Computed values

Formula, Space group, System, Theory, Remark, Result, measured
NiMn₃F₈, "P2/m, #10", -, AM05, -, maximum site-projected spin moment 4.553 μ_B, -
Zr₂BiKO₆, "Pmm2, #25", at a pressure of 10 GPa, PBE, -, first-shell O bond distance (max.) 2.363 Å; ΔV/V_0 -6.845 %, -
Hf₂SrBaO₆, "Fm-3m, #225", -, PBE, -, Poisson's ratio (Voigt–Reuss–Hill average) 0.235; longitudinal wave speed c_L in a polycrystal 6.169 km s⁻¹; transverse elastic wave velocity in the polycrystal 3.630 km s⁻¹; elastic-constant Debye temperature T_D 490.4 K, -
rock-salt YSb, -, -, r²SCAN+rVV10, -, bulk modulus 65 GPa, bulk modulus 58 GPa (synchrotron powder X-ray diffraction under pressure)
scheelite-type ThGeO₄, -, ε_biax = +1.5% in the (001) plane, r²SCAN, -, a-axis length 5.229 Å; c lattice constant 11.37 Å; ρ_calc 7.874 g/cc; mean nearest-neighbour (NN) spacing 1.885 Å; min. Ge–1NN distance 1.778 Å; first-shell Ge bond distance (max.) 1.778 Å, "unstrained ThGeO4 (scheelite (α), I41/a): density 8.05 g/cm³ (X-ray density); unstrained ThGeO4 (scheelite, I41/a): a = 5.14, c = 11.54 Å"
inverse trirutile Mn₂TeO₆, "P4₂/mnm, #136", -1% uniaxial deformation along [110], PBEsol, -, a-axis length 4.539 Å; c lattice constant 9.116 Å; ρ_calc 5.897 g/cc; mean nearest-neighbour (NN) spacing 1.925 Å; min. Mn–1NN distance 1.902 Å; first-shell Mn bond distance (max.) 1.948 Å, "unstrained Mn2TeO6 (trirutile, P42/mnm): a = 4.608, c = 9.114 Å (powder, X-ray diffraction), density 5.72 g/cm³ (powder, X-ray density)"
MnFe3Co2Ni2, Fmmm, "+2% biaxial strain in the (001) plane, other dimensions held", PBE, doubtful, E_strain 10.69 meV/atom, -
FeBaO₃, "Pm-3m, #221", under +2.25% shear between [001] and [110], PBE, -, magnetization M 0.72 μB/atom, "unstrained FeBaO3 (cubic perovskite, Pm-3m): saturation moment per atom 0.7 μB (powder, in a saturating field, magnetisation)"
WO3, P4/nmm, "-3% biaxial strain in the (110) plane, other dimensions held", TPSS, -, computed lowest direct bandgap 0.569 eV, "unstrained WO3 (P21/c): smallest direct gap 3.5 eV (direct optical gap, photoelectrochemical)"
NiCoFeV, "Pmmm, #47", -, SevenNet-0 (machine-learned potential), -, V/N 11.3 Å3/atom, -
BiBa₂SbO₆, "Fm-3m, #225", "+2.4% biaxial strain parallel to (001), zero out-of-plane strain", r²SCAN, -, mean nearest-neighbour (NN) spacing 2.254 Å; min. O–1NN distance 1.995 Å; first-shell O bond distance (max.) 2.028 Å, -
HfMg₂SiO₆, "R3, #146", +2.4% uniaxial deformation along [0001], PBE, -, mean strain normal to the load axis -0.322 %, -
HgTe, P63/mmc, -, PBE, -, Fermi-surface average of v_F 2.565 10⁵ m/s; ΔE relative to P3121 84.80 meV/atom, -
HfTiSi2, P21/m, -1.6% uniaxial strain along [100], PET-OMAD-S (machine-learned potential), -, V/N 15.5 Å3/atom, -
Pt2GeSi, P21/m, -, PBE, -, V/N 16.2 Å3/atom, -
Co, Fm-3m, -, PBEsol, -, elastic-constant Debye temperature T_D 540.0 K, Debye temperature 410 K (cubic)
CaF2, Fm-3m, -, PBEsol, -, a-axis length 5.427 Å; ρ_calc 3.245 g/cc; mean nearest-neighbour (NN) spacing 2.350 Å; min. F–1NN distance 2.350 Å; first-shell F bond distance (max.) 2.350 Å, "a = 5.45 Å, density 3.18 g/cm³ (CaF2 type)"
CrTaP₈, "C2, #5", ε_biax = -2% in the (001) plane, PET-OMat-S (machine-learned potential), -, V/N 15.6 Å3/atom, -
CrCsS₂, "R-3m, #166", -, MACE-MPA-0 (machine-learned potential), -, bulk modulus 50 GPa, -
Zr₂BiLiO₆, "P4/mmm, #123", -, SevenNet-l3i5 (machine-learned potential), -, V/N 14.2 Å3/atom, -
Al₅GaP₃As₃, "P3m1, #156", at a pressure of 2 GPa, r²SCAN, -, a-axis length 3.911 Å; c lattice constant 19.16 Å; ρ_calc 3.417 g/cc; mean nearest-neighbour (NN) spacing 2.378 Å; min. Al–1NN distance 2.351 Å; first-shell Al bond distance (max.) 2.436 Å, -
VMnNaF₆, "P4₂nm, #102", ε_biax = -0.5% in the (001) plane, PBEsol, -, V/N 12.7 Å3/atom, -
ordered ReS₁.₅Te₀.₅, "P3m1, #156", -, PBE, doubtful: it includes the strain energy of another functional's geometry, formation energy from the elements -0.14 eV/atom, -
eta-InCu₂, "P6₃/mmc, #194", at a pressure of 2.5 GPa, optB88-vdW, -, density of states within about 0.2 eV of the Fermi energy 0.195 states/eV per atom, -